{"formula": "Tl₂SeCl₄", "sg": "P4/mmm, No. 123", "xc": "HSEsol, of the electrons alone, at long wavelengths", "linear birefringence": 0.177, "index of refraction (n)": 1.963}
{"formula": "BiAl(BO₃)₂", "sg": "C2, No. 5", "xc": "r2SCAN, of the electrons alone, at long wavelengths", "linear birefringence": 0.146, "index of refraction (n)": 1.724}
{"formula": "SrZnV₂O₇", "sg": "P2₁/c, No. 14", "xc": "r2SCAN+U, of the electrons alone, at long wavelengths", "linear birefringence": 0.174, "index of refraction (n)": 1.940}
{"formula": "Ti₃GeO₈", "sg": "P2/m, No. 10", "xc": "r2SCANh, of the electrons alone, at long wavelengths", "linear birefringence": 0.261, "index of refraction (n)": 2.377}
{"formula": "MgFeO(BO₃)", "sg": "Pnma, No. 62", "xc": "HSE06, on the structure from r2SCAN+U, of the electrons alone, at long wavelengths", "linear birefringence": 0.083, "index of refraction (n)": 1.908}
{"formula": "Zn₄O(AsO₄)₂", "sg": "P2₁/c, No. 14", "xc": "r2SCANh, of the electrons alone, at long wavelengths", "linear birefringence": 0.017, "index of refraction (n)": 1.831}
{"formula": "Ti3Sn2O10", "sg": "Cmm2", "xc": "r2SCANh, of the electrons alone, at long wavelengths", "linear birefringence": 0.175, "index of refraction (n)": 2.278}
{"formula": "Ba₃Sr₄O₇", "sg": "R-3m, No. 166", "xc": "HSE06, of the electrons alone, at long wavelengths", "linear birefringence": 0.003, "index of refraction (n)": 1.879}
{"formula": "BaErAl3SiO3N4", "sg": "P63mc", "xc": "r2SCANh, of the electrons alone, at long wavelengths", "linear birefringence": 0.068, "index of refraction (n)": 2.005}
{"formula": "HgCd₂Te₃", "sg": "Cc, No. 9", "xc": "r2SCAN, of the electrons alone, at long wavelengths", "linear birefringence": 0.016, "index of refraction (n)": 3.056}
{"formula": "NbVO₅", "sg": "Cc, No. 9", "xc": "r2SCAN, of the electrons alone, at long wavelengths", "linear birefringence": 0.185, "index of refraction (n)": 2.182}
{"formula": "chalcopyrite MgSnAs2", "sg": "I-42d", "xc": "HSEsol, of the electrons alone, at long wavelengths", "linear birefringence": 0.111, "index of refraction (n)": 3.044}
{"formula": "kesterite Cu₂ZnGeS₄", "sg": "I-4, No. 82", "xc": "r2SCANh, of the electrons alone, at long wavelengths", "linear birefringence": 0.009, "index of refraction (n)": 2.655, "lab value": "refractive index 2.65 (at 886 nm, variable-angle spectroscopic ellipsometry)"}
{"formula": "Bi₃SbTe₆", "sg": "R3m, No. 160", "xc": "r2SCAN, of the electrons alone, at long wavelengths", "linear birefringence": 1.120, "index of refraction (n)": 5.137}
{"formula": "Mg₂Sn₃O₈", "sg": "P6₃mc, No. 186", "xc": "r2SCANh, of the electrons alone, at long wavelengths", "linear birefringence": 0.171, "index of refraction (n)": 1.838}
{"formula": "layered perovskite Ca₃Ti₂O₇", "xc": "r2SCANh, of the electrons alone, at long wavelengths", "linear birefringence": 0.033, "index of refraction (n)": 2.140, "lab value": "refractive index 2.16 (at 589 nm, along c)"}